Computed values

[GGA-PBEsol] LaLuO3 in P3m1: calculated bandgap = 4.00 eV; vs experiment: LaLuO3 (Pnma): optical gap 5.6 eV (at an unstated temperature, on a single crystal)
[r²SCAN] HfRu2NiSi4 in No. 6, +0.5% [001] uniaxial strain: calculated bandgap = 0.00 eV
[revPBE+D3] ordered In0.5Ga0.5N in No. 160, (0001) plane strained biaxially by +2.25%: calculated bandgap = 0.19 eV; vs experiment: In0.5Ga0.5N (alloy, wurtzite, P63mc): band gap 1.75 eV (film, 295 K, optical absorption)
[GGA-PBE] Ba2TiO4 in No. 139, in the unit cell of Eu2TiO4: calculated bandgap = 1.56 eV